Calculated properties

According to DFT (r2SCAN), the (110) facet of Cd1 Li1 Pt1 Sn1 (#216) (4.6 Å thick film) has a computed VBM–CBM gap of 0.0 eV.
At the hybrid DFT (HSE06) level, a nanosheet of Hf1 S2 shows a computed VBM–CBM gap of 2.0 eV.
At the PBE0@PBE level, the (11-20) facet of Bi1 Li1 O3 (#167) (10.8 Å thick film) shows a computed VBM–CBM gap of 1.9 eV. In the lab, bulk Bi1 Li1 O3 (Pccn) shows an optical gap of 1.63 eV (diffuse reflectance).
At the hybrid DFT (HSE06) level, Ce1 O2 S2 Zr1 (#160) shows a computed VBM–CBM gap of 2.2 eV.
According to HSE06@PBE, the (010) surface of LiC (Immm) (16.9 Å film) has a computed VBM–CBM gap of 4.0 eV.
According to rev-vdW-DF2, the (110) facet of rocksalt TiN (#225) (7.4 Å thick film) has a computed VBM–CBM gap of 0.0 eV. Measurements on bulk TiN (rock-salt (B1), Fm-3m) find a band gap of 0 eV (a metal, no gap).
According to DFT (PBEsol), the (100) surface of Sr2HfZrO6 (I4/m) (5.7 Å film) has a computed VBM–CBM gap of 3.7 eV.
At the DFT (PBE) level, GeSi5P2N6 (Pm) shows a computed VBM–CBM gap of 0.0 eV.
At the hybrid DFT (HSE06) level, a nanosheet of Cl8 Mg1 Mn1 Zn2 shows a computed VBM–CBM gap of 4.9 eV.
At the DFT (PBEsol) level, Br2 Cl1 La1 (#6) shows a computed VBM–CBM gap of 3.3 eV.
According to GLLB-SC, the (11-20) facet of ordered Mg0.5Zn0.5Se (#160) (12.2 Å thick film) has a computed VBM–CBM gap of 3.8 eV.
At the DFT (PBEsol) level, RbKSn2O3 (R-3m) shows a computed VBM–CBM gap of 0.9 eV.
According to GLLB-SC, Bi1 In1 Se3 (#160) has a computed VBM–CBM gap of 1.2 eV. As measured, Bi1 In1 Se3 (alloy, R-3m) has a band gap of 0.85 eV (film, optical).
According to r2SCAN+rVV10, the (110) facet of rutile TiO2 (6.5 Å thick film) has a computed VBM–CBM gap of 2.8 eV. Measurements on bulk TiO2 (rutile, P42/mnm) find a band gap of 3.06 eV (298 K, stated as direct).
At the DFT-LDA level, the (11-20) facet of wurtzite AlP (#186) (3.9 Å thick film) shows a computed VBM–CBM gap of 2.1 eV. Experimentally, bulk AlP (zincblende, F-43m) has a band gap of 2.4 eV (indirect).
At the PBE0@PBE level, the (010) surface of GeSi2N4 (P21/m) (7.4 Å film) shows a computed VBM–CBM gap of 3.1 eV.
According to DFT (PBE), a nanosheet of ordered PtSe1.5Te0.5 (remark: doubtful: so small a gap may close between the k-points) has a computed VBM–CBM gap of 0.0 eV.
At the HSE06@PBE level, a nanosheet of S1 Se1 W1 (#164) (1L) shows a computed VBM–CBM gap of 2.4 eV. In the lab, S1 Se1 W1 (P3m1) shows an optical gap of 1.84 eV (film, 1 layer, photoluminescence band centre).
At the HSE06@PBE level, ordered CdZnSn0.5Ge0.5O4 (#25) shows a computed VBM–CBM gap of 2.2 eV.
At the DFT (r2SCAN) level, the (11-20) facet of Al2 In1 N2 P1 (#156) (3.5 Å thick film) shows a computed VBM–CBM gap of 2.3 eV.
According to HSE06@PBE, a (110) film of AlAs (about 12 Å thick, with Sb for the outermost As) has a computed VBM–CBM gap of 1.1 eV.
At the DFT (r2SCAN) level, ordered In0.5Al0.5 (#6) shows a computed VBM–CBM gap of 0.0 eV.
According to AM05, the (100) facet of Al2 N3 Y1 (#11) (11.1 Å thick film) has a computed VBM–CBM gap of 0.1 eV.
At the HSE03 level, the (001) facet of cristobalite-type GeO2 (#92) (9.1 Å thick film) shows a computed VBM–CBM gap of 3.3 eV. Experiment gives bulk GeO2 (rutile, P42/mnm) an optical gap of 5.35 eV (direct-allowed transition).
At the PBE+D3 level, a nanosheet of In1 Te1 (#194) (N = 2 layers) shows a computed VBM–CBM gap of 1.0 eV. When In1 Te1 (P63/mmc) is measured, the band gap is 1.8 eV (film, 2 layers, scanning tunnelling spectroscopy).
At the DFT (PBE) level, Ga3 In3 P5 Sb1 (#157) shows a computed VBM–CBM gap of 0.9 eV.
At the hybrid DFT (HSE06) level, the (11-20) facet of ordered SnS0.5Se0.5 (#166) (8.3 Å thick film) shows a computed VBM–CBM gap of 1.2 eV.
At the PBE0@PBE level, HfPtS4 (P2/m) shows a computed VBM–CBM gap of 1.8 eV.
According to HSE06@PBE, a nanosheet of Mo1 S1 Se1 has a computed VBM–CBM gap of 2.0 eV.
According to DFT (PBE), the (110) facet of B20 NiSi (#198) (9.5 Å thick film) has a computed VBM–CBM gap of 0.0 eV. When bulk NiSi (Pnma) is measured, the band gap is 0 eV (a metal, no gap).
According to HSE06@PBE, a slab model of the (010) surface of Ba1 S2 Sn1 (thickness t ≈ 12 Å) has a computed VBM–CBM gap of 2.4 eV.
At the PBE+D3(BJ) level, In2GaAlAs4 (Pmm2) shows a computed VBM–CBM gap of 0.3 eV.